HgSeTeZn [P-4m2]; r²SCAN0; calculated lowest direct band-gap energy E_dir: 1.535 eV
PdCu2In2 [R-3m]; PBEsol; heat of formation: -0.1 eV/atom
vacancy-ordered double perovskite Cl6Cs2Pt, -0.8% strain applied along the [110] axis; GW (G0W0 from r²SCAN); calculated energy gap: 4.5 eV; vs experimental value: unstrained Cl6Cs2Pt (Fm-3m): optical gap 2.16 eV (powder)
CoPd3Pt3 [R3m]; SevenNet-0 (machine-learned potential); lowest zone-center optical phonon frequency (negative if imaginary): 28.59 cm-1